DFT results

Compound & Symmetry & Case & Theory & Remark & Result & observed \\
\hline
MnFe$_2$ & No. 69 & [001], [100] shear strain component = +1.5% & PBEsol & - & density of states within about 0.2 eV of the Fermi level 1.186 states/eV per atom; mean Fermi velocity 2.922 10⁵ m/s; spin polarisation near the Fermi level 48.38 %; largest spin moment on one atom 2.181 μB & - \\
HfTiO$_4$ & No. 115 & pressure: 12 GPa & r2SCAN & - & calculated band gap 2.88 eV & HfTiO4 (orthorhombic, Pbcn): optical gap = 3.42 eV (nanostructure, nanocrystalline sputtered film, allowed indirect transition, optical transmission) \\
ErMn$_8$Si$_3$ & No. 15 & - & PBE & - & volume 12.7 Å³/atom & - \\
In$_3$Al$_4$P$_3$As$_4$ & No. 160 & ε_[0001] = -0.8%, uniaxial & PBEsol & - & volume 23.8 Å³/atom & - \\
B2 MgLi & - & - & PET-OMAD-S (machine-learned potential) & - & shear modulus (Hill average) 15.37 GPa; Young's modulus (Hill average) 38.33 GPa; elastic constant C11 33.47 GPa; elastic constant C12 21.09 GPa; elastic constant C44 27.79 GPa; Poisson's ratio (Hill average) 0.247 & - \\
NaVO2 & C2/m & - & PBEsol & - & mean distance from the V site to its 6 nearest neighbours 2.022 Å & - \\
LuScAl2O6 & R3 & - & PBEsol & - & formation energy -3.36 eV/atom & - \\
TaGeSi & No. 107 & ε_[110] = +2%, uniaxial & r2SCAN & - & density of states at the Fermi level 0.267 states/eV per atom; mean Fermi velocity 8.341 10⁵ m/s; energy relative to the unstrained cell 7.016 meV/atom; uniaxial stress, positive in tension 7.164 GPa & - \\
MgCdHg$_3$Se$_5$ & No. 44 & - & PBEsol & - & bulk modulus 50 GPa & - \\
Ti$_3$Ta$_3$Al$_2$C$_4$ & No. 164 & ε$_{biax}$ = -0.8% in the (11$\bar{2}$0) plane & PBE & - & lattice constant c 18.78 Å; density 8.425 g/cm³; mean distance to the nearest neighbour 2.259 Å; shortest distance from C to its first shell of neighbours 2.075 Å; longest distance from C to its first shell of neighbours 2.222 Å; strain normal to the (11-20) plane 0.405 % & - \\
PdNi3 & Cmmm & - & LDA & - & magnetic moment 0.57 μB/atom & Ni0.75Pd0.25 (alloy, Fm-3m): saturation moment per atom = 0.59 μB \\
Mn3Ni3BiP2 & P-6 & - & SevenNet-l3i5 (machine-learned potential) & - & volume 13.4 Å³/atom & - \\
PbRu$_2$SnO$_6$ & No. 123 & - & LDA & - & lattice constant a 3.892 Å; lattice constant c 7.728 Å; density 8.852 g/cm³; mean distance to the nearest neighbour 2.096 Å; shortest distance from Pb to its first shell of neighbours 2.752 Å; longest distance from Pb to its first shell of neighbours 2.788 Å & - \\
Ti$_2$PtPdSi$_4$ & No. 6 & biaxially strained by -3.6% in the (100) plane, cell otherwise fixed & rVV10 & - & density of states within about 0.2 eV of the Fermi level 0.395 states/eV per atom; energy relative to the unstrained cell 46.27 meV/atom; mean in-plane stress, positive in tension -13.73 GPa & - \\
Sn3S2Se & P-3m1 & - & MACE-MPA-0 (machine-learned potential) & - & volume 26.0 Å³/atom & - \\
WMoS$_2$Se$_2$ & - & free-standing 2D crystal, in-plane strain: +2.25%, biaxial & revTPSS & - & electron affinity 4.35 eV & - \\
Pb$_2$SSe & No. 123 & - & PET-OMAD-S (machine-learned potential) & - & shear modulus (Hill average) 23.63 GPa; Young's modulus (Hill average) 61.26 GPa; elastic constant C11 81.34 GPa; elastic constant C12 58.72 GPa; elastic constant C13 10.22 GPa; elastic constant C33 129.8 GPa & - \\
NiPd & No. 166 & - & PET-OMat-S (machine-learned potential) & - & formation energy 0.05 eV/atom & - \\
RhAgCu & No. 156 & - & PET-OMat-S (machine-learned potential) & - & elastic constant C44 40.93 GPa; Poisson's ratio (Hill average) 0.337; longitudinal speed of sound in a polycrystal 4.585 km/s; transverse speed of sound in a polycrystal 2.276 km/s; elastic Debye temperature 311.3 K & - \\
CdMg$_3$S$_3$Te & No. 156 & ε$_{biax}$ = +1% in the (0001) plane & r2SCAN & - & hole mass (harmonic mean over directions) 0.510 m_e; energy relative to the unstrained cell 1.284 meV/atom; mean in-plane stress, positive in tension 0.858 GPa & - \\
altaite (PbTe) & - & - & PBE & - & density 7.852 g/cm³; mean distance to the nearest neighbour 3.284 Å; lattice constant a 6.567 Å; mean distance from the Pb site to its 6 nearest neighbours 3.284 Å & density = 8.2 g/cm³ (rock salt, 300 K), a = 6.46 Å (cubic, 298 K) \\
YLuSi$_2$O$_7$ & No. 5 & ε_[001] = -1.6%, uniaxial & HSE06@PBE & - & calculated band gap 6.58 eV & - \\
FeRu & No. 166 & - & AM05 & not the ground state & magnetic moment 0.73 μB/atom & - \\
WNbS3Se & P3m1 & - & r2SCAN & - & density of states within about 0.2 eV of the Fermi level 0.439 states/eV per atom & - \\